Calculated properties

Within r²SCAN, scheelite-type O4TaTb (remark: 4f levels left out) is found to have a calculated band gap of 5.01 eV. In the lab, O4TaTb (C2/c) shows a band gap of 4.0 eV (optical transmittance).

The (010) surface plane of orthorhombic Al2CoMg in Cmcm, #63 (without spin polarization) was studied in r²SCAN, where its specific surface energy equals 1.03 J m⁻².

Within r²SCAN, orthorhombic Cu4La3 in Immm, #71 is found to have a G-modulus of 14 GPa and a modulus of elasticity of 38 GPa.

Within r²SCAN, tetragonal Be3Cd4FeP16Sn8 in I-4, #82 is found to have a G-modulus of 37 GPa and a modulus of elasticity of 95 GPa.

Within r²SCAN, Ca3RhSn3 in C2/m is found to have a ρ of 5.13 g/cm³, a formation energy with respect to competing phases of 1 meV per atom, an E_coh of 3.80 eV per atom and a DOS at the Fermi level of 0.45 per eV per atom.

W18Se35S in P3m1 was studied in r²SCAN+rVV10, where its enthalpy of formation equals -0.62 eV per atom.

Within r²SCAN, orthorhombic Cd2MgMnTe4 in Pmm2, #25 is found to have a G-modulus of 14 GPa and a modulus of elasticity of 37 GPa.

orthorhombic Mn2O5Sr2 in Pbam, #55 was studied in r²SCAN, where its atomic volume equals 12.5 Å³/atom. When Mn2O5Sr2 (Pbam) is measured, the volume is 12.58 Å³/atom (diffraction).

BaSnGe3O9 in P-6c2 was studied in r²SCAN, where its bulk modulus K equals 103 GPa.

Within r²SCAN, Hf4CuGe4 in C2/m is found to have a ρ of 11.36 g/cm³, a formation energy with respect to competing phases of 18 meV per atom, an E_coh of 5.65 eV per atom and a DOS at the Fermi level of 0.36 per eV per atom.

rhombohedral Ga3MnNi4 in R-3m, #166 was studied in r²SCAN, where its atomic volume equals 12.0 Å³/atom.

The (20-21) surface plane of hexagonal B8Nb7Ru6 in P6/m, #175 was studied in r²SCAN, where its specific surface energy equals 3.07 J m⁻².

TbPdIn in P-62m was studied in r²SCAN+rVV10, where its bulk modulus K equals 100 GPa.

monoclinic Na3S8Sn4 in C2/m, #12 was studied in r²SCAN+rVV10, where its ρ equals 3.89 g/cm³, its formation energy with respect to competing phases equals 76 meV per atom, its E_coh equals 3.56 eV per atom and its DOS at the Fermi level equals 0.50 per eV per atom.

Within HSE06, monoclinic CuF4Na2 in P2_1/c, #14 is found to have an enthalpy of formation of -2.45 eV per atom.

tetragonal Ca27O53Se in I4mm, #107 was studied in HSE06, where its calculated band gap equals 3.65 eV.

The (100) surface plane of orthorhombic OSc4Y in Cmcm, #63 was studied in r²SCAN, where its vacuum work function equals 3.18 eV.

Within r²SCAN, Sc2Ta3Ge4 in P21/c is found to have a net spin moment of 0.00 μB/atom.

trigonal ordered Mg0.2Zn0.8S in P3m1, #156 was studied in r²SCAN, where its G-modulus equals 31 GPa and its modulus of elasticity equals 81 GPa.

orthorhombic CaFeO3 was studied in r²SCAN (remark: the magnetic order is undecided), where its magnetization equals 0.86 T, its spin polarization ratio at the Fermi energy (absolute value) equals 2 % and its energetic preference for ferromagnetism over the lowest-lying alternative ordering equals 1 meV per magnetic atom.

Within r²SCAN, the (001) surface plane of monoclinic Cu2S3SeSiZn in Cm, #8 is found to have a specific surface energy of 0.47 J m⁻².

Within r²SCAN, cubic Ge4Na3Pt4 in I-43m, #217 is found to have a ρ of 8.51 g/cm³, a formation energy with respect to competing phases of -26 meV per atom, an E_coh of 4.31 eV per atom and a DOS at the Fermi level of 0.26 per eV per atom.

Within HSE06, CaLa7Ta8O8N16 in P1 is found to have a ρ of 8.90 g/cm³ and a formation energy with respect to competing phases of 81 meV per atom.

Within r²SCAN, cubic ordered Mg0.25Hg0.75S in P-43m, #215 is found to have an enthalpy of formation of -0.56 eV per atom.